Computed values

crystal	symmetry	lab value	theory	volume [Å³/atom]
rock-salt yttrium monosulphide	-	volume 20.65 Å³/atom (diffraction)	AM05	20.4
LiFe2ZnAs2	Pmma	-	PBEsol	13.9
titanium orthosilicate	Cmmm	-	PBEsol	9.1
MnFeCo2	P4mm	-	SevenNet-0 (machine-learned potential)	10.4
HfScN2	P4/mmm	-	PET-MAD-S 1.6 (machine-learned potential)	11.4
Al4PAs2Sb	Cm	-	optB88-vdW	24.4
NbSiC2	P-4m2	-	PET-OMat-S (machine-learned potential)	12.5
AgInSn	P3m1	-	PBEsol	22.7
Si4Ge3C	P3m1	-	PBE	18.9
CdPSe3	R-3	-	rev-vdW-DF2	25.0
Ge2BiSb3Te4Se4	Cm	-	PET-OMat-S (machine-learned potential)	31.9
Na3Ba3BiP2	P-6	-	PBE+D3(BJ)	30.5
GaAlO3	R3c	-	MACE-MPA-0 (machine-learned potential)	9.3
Si4Sn3Ge	Fmm2	-	PET-OMat-S (machine-learned potential)	26.1
TaWN2	P3m1	-	PBEsol	12.2
Zr2CSn MAX phase	-	-	PET-MAD-S 1.6 (machine-learned potential)	18.2